| Crystal | Space group | Case | lab value | Theory | Remark | Result |
|---|---|---|---|---|---|---|
| tetragonal intermetallic Co$_{4}$Fe$_{3}$Ni | P$\bar{4}$m2, #115 | - | - | GGA-PBEsol | - | volume per atom 11 Å³ per atom |
| tetragonal CoMnCaBaO$_{5}$ | I4/mmm, #139 | under uniaxial strain of +2% in the [001] direction, other dimensions fixed | - | r²SCAN | - | average nearest-neighbor distance ⟨d$_{NN}$⟩ 2.080 Å; d$_{min}$(O–first shell) 1.918 Å; longest O–neighbour distance in the first coordination sphere 2.009 Å |
| Ge2MnReO6 | Fm-3m | - | - | GGA-PBEsol | doubtful | magnetic moment 0.1 μB/atom |
| orthorhombic Mn$_{2}$BaNP | Cmcm, #63 | - | - | MACE-MPA-0 (machine-learned potential) | not the ground state | isotropic shear modulus μ (Hill approximation) 50.30 GPa; aggregate Young's modulus Y (VRH) 115.8 GPa; Poisson's ratio from the Hill-averaged bulk and shear moduli 0.152; longitudinal wave velocity of the polycrystalline aggregate 4.478 km s⁻¹; transverse wave speed c$_{T}$ in a polycrystalline solid 2.870 km s⁻¹; Debye temperature (elastic) 373.3 K |
| HgPbSSe | P2/m | at 1.5 GPa | - | GGA-PBEsol | - | theoretical density 9.078 g/cm3; average nearest-neighbor distance ⟨d$_{NN}$⟩ 2.777 Å; d$_{min}$(Se–first shell) 2.698 Å; longest Se–neighbour distance in the first coordination sphere 2.698 Å |
| orthorhombic intermetallic Zr$_{2}$Co$_{2}$Li | Immm, #71 | - | - | r²SCAN | - | theoretical density 6.549 g/cm3; average nearest-neighbor distance ⟨d$_{NN}$⟩ 2.437 Å; a-axis lattice constant 4.078 Å; unit-cell edge length b 5.265 Å; lattice constant c 7.257 Å; average distance from the Li site to its 4 nearest neighbors 2.534 Å |
| Zn₄Cd₆SeSTe₈ | #1 | - | - | Stillinger-Weber (force field) | - | volume per atom 30 Å³ per atom |
| t-ZrO$_{2}$ | - | - | - | SevenNet-0 (machine-learned potential) | - | E − E(Pca21) 18.33 meV/atom |
| GaP | R-3m | +4.5% shear strain between [11-20] and [1-100] | - | LDA | - | strain energy per atom 7.188 meV/atom; σ$_{shear}$ 2.584 GPa |
| tetragonal intermetallic CoPt$_{6}$Sn | P4/mmm, #123 | (001)-plane biaxial strain: +2% | - | AM05 | - | DOS near E$_{F}$ (about ±0.2 eV) 1.192 states/eV per atom; degree of spin polarisation around E$_{F}$ -43.78 %; maximum local spin moment 2.246 μ_B; strain energy per atom 8.757 meV/atom; mean in-plane stress (negative in compression) 4.572 GPa |
| monoclinic Ti$_{2}$NbMoSe$_{8}$ (titanium niobium molybdenum selenide) | Cm, #8 | - | - | MS1 | - | DOS near E$_{F}$ (about ±0.4 eV) 0.439 states/eV per atom; degree of spin polarisation around E$_{F}$ 21.15 %; maximum local spin moment 0.467 μ_B |
| cubic antiperovskite Ca$_{3}$GeO | - | - | volume 21.14 Å³/atom (diffraction) | PBEsol+D3(BJ) | - | volume per atom 20 Å³ per atom |
| tetragonal intermetallic SrAgGa$_{3}$ | I4mm, #107 | - | - | PET-OMat-S (machine-learned potential) | without LO-TO splitting | maximum zone-center phonon frequency (no LO-TO splitting) 170 cm^-1 |
| tetragonal intermetallic Fe$_{7}$Pt$_{2}$Co$_{5}$ | P4/mmm, #123 | at a pressure of 12 GPa | - | PBEsol+DMFT | - | largest long-lived d-shell local moment in the paramagnetic state 2.207 μ_B; maximum equal-time d-shell moment 2.583 μ_B |
| cubic perovskite PbRbCl$_{3}$ | - | - | - | HSE | - | formation energy -1.6 eV per atom |
| Al6NP4As | P3m1 | - | - | GGA-PBEsol | - | calculated bandgap energy 0.2 eV |